Calculated properties

Calculations on NaO (sodium peroxide) (No. 194) (at 1.5 GPa) with SevenNet-0 (machine-learned potential) yield a volume of 12 Å³/atom. In experiments on NaO (P-62m) at ambient pressure, the volume is 12.48 Å³/atom (diffraction). Calculations on Mg2GeZnO4 (No. 25) (at the lattice parameters of Mg2SnZnO4) with G0W0+BSE yield a binding energy of the lowest direct exciton of 0.515 eV, an energy of the lowest bright exciton of 2.898 eV and a refractive index at 589 nm with excitons of 2.465. Calculations on Rb2SnH6 (P-3m1) with LDA yield a mean electron effective mass of 0.37 m_e. Calculations on ordered ZnSe0.4S0.4Te0.2 (No. 44) with r²SCAN yield a mean electronic relative permittivity of 6.353 and a long-wavelength refractive index (mean over directions) of 2.521. Calculations on the gallium aluminum arsenide GaAl6As7 (No. 119) with r²SCAN+rVV10 yield a computed smallest direct gap of 1.752 eV. With r²SCAN+D3(BJ), we obtain for the titanium tin platinum sulfide TiSnPtS6 (No. 146) (biaxially strained by +2.4% in the (0001) plane) (remark: doubtful: the cells may differ in a second way, such as a distortion that only some of them made, so their differences needn't come from the stated change) a lowest optical phonon at the zone centre (negative if imaginary) of 48.65 cm⁻¹. Calculations on Li2BiSbTe4 (P2/m) with HISS+SOC yield a computed smallest direct gap of 0.711 eV. With HSE06, we obtain for In2Ge2ScGaS6 (No. 5) a computed band gap of 1.1 eV. With DSH, we obtain for the potassium strontium tantalum oxide K2SrTa2O7 (No. 139) (at 12 GPa) a computed band gap of 5.1 eV. When K2SrTa2O7 (I4/mmm) at ambient pressure is measured, the band gap is 3.8 eV (powder, diffuse reflectance). With PBEsol, we obtain for ordered Cd0.2Zn0.8Se0.6Te0.4 (No. 44) a mean electron effective mass of 0.08 m_e. Calculations on AgInGeTeS3 (No. 1) with r²SCAN yield a hole mass (harmonic mean over directions) of 1.011 m_e, a shear modulus (Hill average) of 13.75 GPa, a Young's modulus (Hill average) of 36.14 GPa, a highest zone-centre vibration of the computed cell of 372.8 cm⁻¹, an energy of mixing from AgInGeS4 and AgInGeTe4 in the I-4 structure of 14.14 meV/atom and a Poisson's ratio (Hill average) of 0.314. Calculations on CTe2 (carbon ditelluride) (No. 167) with rVV10 (remark: without LO-TO splitting) yield a highest zone-center phonon frequency of 1075 cm-1. Calculations on Ga2BiPO8 (No. 65) with PBEsol yield a shear modulus (Hill average) of 96.55 GPa, a Young's modulus (Hill average) of 247.6 GPa, a Poisson's ratio (Hill average) of 0.282, a longitudinal speed of sound in a polycrystal of 6.775 km/s, a transverse speed of sound in a polycrystal of 3.731 km/s and an elastic Debye temperature of 572.3 K. Calculations on Mg2PbGeSb4 (I-4) with r²SCAN yield a formation energy of -0.1 eV/atom. Calculations on Fr4ZnP2 (R-3m) with PBEsol yield a computed smallest direct gap of 0.783 eV. With LDA, we obtain for ordered Ba0.25Sr0.5Ca0.25O (No. 65) a mean electronic relative permittivity of 4.029 and a long-wavelength refractive index (mean over directions) of 2.007.